DFT results

Experimentally, P2 Ta1 (NbAs2 type, C2/m) has a density of 8.41 g/cm³. Within r²SCAN, P2 Ta1 (space group P6/mmm, #191) is found to have a calculated density of 9.197 g cm⁻³, a mean nearest-neighbour distance of 2.537 Å, a unit-cell parameter a of 4.155 Å, a cell length c of 2.933 Å and an average of the 3 shortest interatomic distances from the P site of 2.399 Å.

Hf1 S4 Sn1 (space group C2/m, #12) (+3% (100) biaxial strain) was studied in sX-LDA, where its calculated smallest direct gap equals 0.781 eV.

In3Al2P3As2 (space group Cm) was studied in r²SCAN, where its atomic volume equals 24 A^3/atom.

Within GGA-PBEsol, In2Ga5P6Sb (space group R3m) (+2.25% biaxial strain in the (0001) plane) is found to have an energy relative to the unstrained structure of 10.02 meV/atom and a ⟨σ_∥⟩ (tension positive) of 3.154 GPa.

Cu7Ag (space group Fm-3m) was studied in LDA, where its atomic volume equals 12 A^3/atom.

Mg1 P2 Pb1 (space group I-42d, #122) (uniaxial strain ∥ [001]: +2.4%, transverse dimensions constant) was studied in GAM, where its harmonic mean of the directional hole effective masses equals 0.206 m_e, its optical transition energy (median) equals 2.630 eV, its energy relative to the unstrained structure equals 3.275 meV/atom and its applied uniaxial stress (σ > 0 for tension) equals 1.671 GPa.

Within r²SCAN, O6 Sr3 W1 (space group Fm-3m, #225) is found to have an atomic volume of 15 A^3/atom.

Within GGA-PBEsol, H1 K1 Se1 (space group Cc, #9) is found to have an atomic volume of 34 A^3/atom.

In experiments on unstrained ScVO4 (I41/amd), the volume is 11.79 Å³/atom (296 K, diffraction). scheelite-type ScVO4 (space group I41/a) (+1% biaxial strain in the (001) plane) was studied in r²SCAN, where its atomic volume equals 11 A^3/atom.

Within LDA, C4H4Cl2HgN2O (space group P2_1/c, #14) (3 GPa) is found to have a CBM effective mass of 1.63 m_e.

Ca1 Cu2 Ga1 (space group R-3m, #166) was studied in HSE (remark: without LO-TO splitting), where its highest Γ-point phonon frequency equals 222 cm-1.

Pb5 S2 Se1 Te2 (space group C2/m, #12) was studied in HSE, where its calculated energy gap equals 1.0 eV.

Within MACE-MPA-0 (machine-learned potential), Cr8Ta (space group I4/mmm) (remark: without LO-TO splitting) is found to have a highest Γ-point phonon frequency of 314 cm-1.

Within GGA-PBEsol, Pt1 W8 (space group I4/mmm, #139) (16 GPa) is found to have a mean density of states in a window of roughly ±0.2 eV centred on E_F of 0.789 states/eV per atom.

Pd5 Ru4 (space group I4/mmm, #139) was studied in r²SCAN, where its formation energy per atom equals 0.1 eV atom⁻¹.

Al4 Ir5 W1 (space group P4/mmm, #123) was studied in PET-OMat-S (machine-learned potential), where its lowest zone-centre optic mode frequency (negative when imaginary) equals 58.00 cm-1.

CaNi2Sb2 (space group I4/mmm) was studied in HSE, where its mean density of states in a window of roughly ±0.2 eV centred on E_F equals 0.319 states/eV per atom.

Within PET-OMAD-S (machine-learned potential), Al1 Ni1 (space group P2_13, #198) is found to have a polycrystalline longitudinal sound velocity of 6.599 km/s, a transverse elastic wave velocity in the polycrystal of 3.640 km/s and a Debye temperature from elastic constants of 527.5 K.

Within HSE06+D3(BJ), Se6 Ti1 V1 Zr1 (space group Cm, #8) is found to have a calculated energy gap of 0.0 eV.

Within LDA, Pb3SnS2Se2 (space group Pmm2) (+1% uniaxial strain along [100]) is found to have a calculated energy gap of 0.0 eV.

Hf3ZrNi4Ga2Sb2 (space group C2) (-1.2% uniaxial strain along [001]) was studied in SevenNet-0 (machine-learned potential), where its energy relative to the unstrained structure equals 1.129 meV/atom and its applied uniaxial stress (σ > 0 for tension) equals -1.702 GPa.

Within GGA-PBEsol, C1 Ru6 Ti2 (space group Fm-3m, #225) is found to have an atomic volume of 13 A^3/atom.

Al2 O6 Zn3 (space group R3m, #160) was studied in vdW-DF-cx (remark: doubtful: it includes the strain energy of another functional's geometry), where its formation energy per atom equals -2.2 eV atom⁻¹.

In1 Se2 Y1 (space group C2/c, #15) was studied in GGA-PBEsol (remark: doubtful: it relaxed to a cell whose proportions differ from the given one's by over 8%), where its formation energy per atom equals -1.1 eV atom⁻¹.